Formula  Symmetry  Case  Theory  Remark  Result  experimental value
rocksalt SrTe  No. 225  -  HSE06@PBE  -  calculated bandgap energy 2.40 eV  smallest direct gap 3.6 eV (optical spectroscopy)
BeSO4  I-4  -  GW (G0W0@PBE)  -  calculated direct gap Eg,dir 10.50 eV  -
RbLaSe2  R-3m  on the lattice of RbLaS2  HSEsol  -  calculated direct gap Eg,dir 3.027 eV  -
AlB2-type TaB₂  No. 191  at 9 GPa  PBEsol  -  volume 8.8 Å³/atom  TaB2 (P6/mmm) at ambient pressure: volume 8.90 Å³/atom (diffraction)
tetragonal Na₂PbO₂  No. 139  constrained to the Na₂HgO₂ lattice  PBE  -  calculated bandgap energy 0.00 eV  -
cubic ZrLi  No. 221  constrained to the ZrRu lattice  PBE  without LO-TO splitting  highest Γ-point phonon frequency 451 cm⁻¹  -
hexagonal TaMoN₂  No. 194  -  PBEsol  without LO-TO splitting  highest Γ-point phonon frequency 638 cm⁻¹  -
cubic ordered Zn₀.₂₅Cd₀.₇₅O  No. 221  -  PBE  doubtful: the cell and its end members may not have kept one structure  enthalpy of mixing ΔH_mix from the Fm3̄m end members CdO and ZnO 67.43 meV per atom  -